Computed values

Task: estimate the LDA result for SnGeSeTe (#11).
Answer: calculated band gap 0.38 eV

Task: estimate the SevenNet-l3i5 (machine-learned potential) result for 2H-SiC.
Answer: average volume per atom 10.5 Å3/atom
In experiments on it, the volume is 10.34 Å³/atom (diffraction).

Q: What does WC give for Y2SiGeO7 (#8) (remark: doubtful: it includes the strain energy of another functional's geometry)?
A: The ΔE_f is -2.96 eV per atom.

Q: What does LDA give for a neutral N vacancy in GaAlNAs (P3m1) (36-atom cell, from the pure elements) (remark: doubtful: it includes the strain energy of another functional's geometry)?
A: The defect formation enthalpy ΔH_f is 1.84 eV.

Q: What does revPBE give for face-centered cubic Rh?
A: The N(E) within ~0.4 eV of E_F is 1.351 states/eV per atom.

Q: What does rigid-ion Morse (force field) give for Al4SiO8 (#12)?
A: The wavenumber of the lowest-lying optical phonon at the Brillouin zone centre (negative if imaginary) is -90.43 cm⁻¹.

Task: estimate the MACE-MPA-0 (machine-learned potential) result for the (11-20) surface plane of In2CS (#156) (3.8 Å thick layer).
Answer: specific surface energy 0.52 J/m²

Task: estimate the PBEsol result for a F atom occupying an O lattice site (FO) (site 1 of 2) in gallium aluminum oxide (GaAl3O6) (#146) (1 out of 24).
Answer: substitution energy 2.72 eV

Q: What does revPBE+D3 give for a (110)-oriented film of aluminum arsenide (AlAs) (approximately 14 Å thick, with P on the outermost As sites)?
A: The EA is 4.38 eV.

Q: What does LDA give for a sheet of WSSe (P-3m1) (4 layers)?
A: The calculated smallest valence-to-conduction band gap at the same k-point is 1.707 eV.
Measurements on WSSe (alloy, P63/mmc) find an optical gap of 1.77 eV (1 layer, micro-photoluminescence peak).

Q: What does PET-OMAD-S (machine-learned potential) give for the (11-20) surface plane of CdZnSeTe (#160) (15.3 Å thick layer)?
A: The specific surface energy is 0.32 J/m².

Q: What does r2SCAN give for the (11-20) surface of FePd (R-3m) (5.4 Å film)?
A: The work function Φ is 4.28 eV.

Task: estimate the r2SCAN result for the (11-20) surface plane of Hf2TiCN2 (#156) (4.7 Å thick layer).
Answer: work function Φ 3.27 eV

Task: estimate the PBEsol result for the (100) surface plane of tantalum niobium tungsten carbide (Ta2Nb3WC6) (#12) (14.1 Å thick layer).
Answer: mean NN distance 2.161 angstrom, geometric slab thickness excluding atomic radii 12.63 angstrom and smallest interatomic separation 2.075 angstrom

Q: What does PBE give for the (110) surface plane of tungsten germanide (WGe2) (#139) (4.7 Å thick layer)?
A: The work function Φ is 4.51 eV.

Task: estimate the PBE result for C15 HfFe2 (#227).
Answer: cell parameter a 6.979 angstrom
In experiments on it, a = 7.028 Å (C15, 298 K).